DFT results

We ran DFT (PBE) on NbO₄Ru (#65) (+0.75% shear deformation between [001] and [010]) and found that its calculated band gap is 0.0 eV. We ran DFT (PBE) on La₂O₆ScTi (#123) and found that its density is 5.971 g/cc, its ⟨d_NN⟩ is 2.156 angstrom, its cell parameter a is 4.021 angstrom, its lattice parameter c is 8.025 angstrom and its average nearest-neighbor distance at the 6-coordinate Ti site is 1.990 angstrom. When S₄TaW (#10) is calculated with r²SCAN+rVV10 (remark: doubtful: it includes the strain energy of another functional's geometry), the ΔE_f is -0.9 eV/atom. When ordered HgS₀.₇₅Se₀.₂₅ (#156) (with the lattice vectors of Cd₄S₃Se) is calculated with DFT (r2SCAN), the ⟨d_NN⟩ is 2.560 angstrom and the average nearest-neighbor distance at the 4-coordinate Hg site is 2.574 angstrom. When AlInO₃ (#155) (with the lattice vectors of GaAlO₃) is calculated with HSE06@PBE, the calculated lowest direct band-gap energy E_dir is 5.791 eV. We ran DFT (r2SCAN) on RbFeCl3 (P63/mmc) (+2% biaxial strain in the (0001) plane) and found that its cell parameter a is 7.256 angstrom, its lattice parameter c is 5.840 angstrom, its density is 3.089 g/cc, its ⟨d_NN⟩ is 2.710 angstrom, its shortest Cl nearest-neighbour distance is 2.480 angstrom and its longest Cl bond length in the first coordination shell is 2.480 angstrom. Experimentally, unstrained RbFeCl3 (CsNiCl3 type, P63/mmc) has a = 7.06, c = 6.02 Å. When Lu₂O₆ScY (#146) (under biaxial strain of +1% in the (112̄0) plane) is calculated with DFT (r2SCAN), the calculated band gap is 4.7 eV. We ran r²SCAN+rVV10 on CoNiPdSi₈W (#160) and found that its ΔE_f is -0.2 eV/atom. We ran DFT (r2SCAN) on AuAgTe4 (P2/c) (+1.5% uniaxial strain along [010], other dimensions held) and found that its strain-induced change in total energy is 0.654 meV atom⁻¹ and its axial stress under uniaxial loading (tensile positive) is 0.462 GPa. When wurtzite InP (P63mc) is calculated with Vashishta (force field), the lowest zone-center optical phonon frequency (negative if imaginary) is 78.57 cm^-1. We ran DFT (PBEsol) on SSeSi (#156) (with the lattice vectors of GeSSe) and found that its calculated lowest direct band-gap energy E_dir is 1.317 eV. When an isolated sheet of FIPb (ε_biax = -0.75% in plane) is calculated with DFT (PBE), the ⟨d_NN⟩ is 2.848 angstrom, the height difference Δz between the highest and lowest atoms is 6.326 angstrom, the shortest I nearest-neighbour distance is 3.393 angstrom and the longest I bond length in the first coordination shell is 3.792 angstrom. We ran DFT (PBE) on ordered ZrS₁.₅Te₀.₅ (#31) ((010)-plane biaxial strain: -3%, cell clamped out of plane) and found that its calculated band gap is 0.0 eV. We ran PBE+D2 on CdCl2-type Cl₂Mg (under biaxial strain of +1.2% in the (0001) plane) and found that its mean atomic volume is 23 Å3/atom. As measured, unstrained Cl2Mg (R-3m) has a volume of 21.88 Å³/atom (diffraction). We ran HSE06@PBE on NaZn2BO3F2 (R32) (at 5 GPa) and found that its calculated lowest direct band-gap energy E_dir is 5.561 eV. When dhcp Al (#194) (under biaxial strain of +3% in the (0001) plane) is calculated with DFT (PBE), the electronic DOS in a window of about ±0.2 eV centered on the Fermi energy is 0.428 states/eV per atom, the ⟨v_F⟩ is 12.68 10⁵ m/s, the strain-induced change in total energy is 12.70 meV atom⁻¹ and the average in-plane stress (tensile positive) is 2.879 GPa. We ran DFT (PBE) on O₄SiZr (#216) and found that its mean atomic volume is 24 Å3/atom. When O4SiZr (I41/amd) is measured, the volume is 10.88 Å³/atom (diffraction). When CdGeMgO₆Zr (#146) is calculated with SevenNet-0 (machine-learned potential) (remark: without LO-TO splitting), the ω_max(Γ) is 702 cm^-1. We ran DFT (PBEsol) on CGe₃Si₂Sn₂ (#160) and found that its electronic DOS in a window of about ±0.2 eV centered on the Fermi energy is 0.090 states/eV per atom. When Ba₂NbO₁₂Sc₄Zr (#6) is calculated with DFT (PBEsol), the calculated band gap is 0.0 eV. When CaH₂ (#225) is calculated with r²SCAN+rVV10, the ΔE_f is -0.7 eV/atom. Measurements on CaH2 (orthorhombic, Pnma) find a formation enthalpy of -181.5 kJ/mol. When AlIn3 (Pm-3m) is calculated with DFT (PBEsol), the mean atomic volume is 24 Å3/atom. We ran DFT (PBE) on BaHfO₆SnSr (#47) ([010] axis strained by +1.6%, remaining dimensions unchanged) and found that its electron band mass is 0.34 m_0. When O₃PbZr (#99) is calculated with HSE06@PBE, the calculated lowest direct band-gap energy E_dir is 3.737 eV. We ran DFT-LDA on ordered Cs₀.₅Rb₀.₅H (#166) and found that its calculated band gap is 2.1 eV. When an isolated sheet of ordered W₀.₅Mo₀.₅O₃ is calculated with PW91 (remark: doubtful), the ionization energy is 8.0 eV. We ran PBE+U+D3(BJ)-ATM on BaO₆Sc₂Zr (#155) and found that its mean atomic volume is 13 Å3/atom. When Cr2NiZn (P4/mmm) is calculated with DFT (r2SCAN) (remark: not the ground state), the net spin moment is 1.8 Bohr magnetons per atom. When PbSi4C3Ge2 (R3m) (at 8 GPa) is calculated with r²SCAN+rVV10, the electronic DOS in a window of about ±0.2 eV centered on the Fermi energy is 0.160 states/eV per atom. When rutile O₂Ti (under biaxial strain of +1.2% in the (110) plane) is calculated with DFT (PBE), the mean atomic volume is 11 Å3/atom. As measured, unstrained O2Ti (P42/mnm) has a volume of 10.39 Å³/atom (diffraction). We ran DFT (PBE) on BCo₁₀Ge₆ (#162) and found that its net spin moment is 0.2 Bohr magnetons per atom. When C15 CaPt₂ is calculated with SCAN, the mean atomic volume is 18 Å3/atom.